DFT results

* YAl3O6 [R3], +2.25% uniaxial strain along [0001]: DFT (r2SCAN) E(ε) − E(0) 4.449 meV/atom, uniaxial stress (tension positive) 6.550 GPa
* scheelite-type YVO4 [I41/a]: PET-OMat-S (machine-learned potential) V/N 12.2 A^3/atom; vs measured: YVO4 (I41/amd): volume 13.28 Å³/atom (diffraction)
* magnesium tin nitride (MgSnN2) [I-42d]: hybrid DFT (HSE06) computed Eg (direct) 2.223 eV; vs measured: MgSnN2 (alloy, Fm-3m): band gap 2.3 eV
* MnV3Ti2 [R-3m]: DFT (PBEsol) B0 181 GPa
* Cs2SbOF5 [I4mm], at the lattice parameters of Cs2BiOF5: DFT (r2SCAN) mean NN distance 2.212 Å, mean Sb-site bond distance (CN = 6) 1.934 Å
* AlInSe3 [R3c], at the lattice parameters of InAlS3: DFT (r2SCAN) mean NN distance 2.428 Å, mean Se-site bond distance (CN = 4) 2.538 Å
* Hf2Ni [I4/mcm]: HSE12s density of states N(E) averaged over approximately EF ± 0.2 eV 0.436 states/eV per atom
* HfSn2S3Se3 [R3]: rVV10 (remark: without LO-TO splitting) highest optical phonon frequency at Γ 301 cm⁻¹
* Zn6Te5S [Cm]: rVV10 (remark: without LO-TO splitting) highest optical phonon frequency at Γ 256 cm⁻¹
* NiLa2Sb [Amm2]: OFR2 density of states N(E) averaged over approximately EF ± 0.2 eV 0.944 states/eV per atom, average band velocity magnitude at EF 2.096 10⁵ m/s
* ordered Ga0.4In0.4Al0.2N [R-3m], at the lattice parameters of Sc2In2AlN5: DD-PBE0 computed Eg (direct) 1.698 eV
* FeLa3Sb [P4mm]: hybrid DFT (HSE06) V/N 28.9 A^3/atom
* Zn2MgSrGe2 [P-3m1], -2.4% equibiaxial strain in (0001): SOGGA V/N 19.5 A^3/atom
* ordered SrZr0.5Ti0.5O3 [C2/m]: SevenNet-0 (machine-learned potential) formation energy per atom -3.22 eV/atom
* Ga2Al2In3SbAs6 [Cm]: DFT (r2SCAN) average distance d_avg from Ga to the 4 nearest atoms 2.510 Å, average distance d_avg from Al to the 4 nearest atoms 2.485 Å
* Ru2Nb [Immm]: DFT (r2SCAN) B0 255 GPa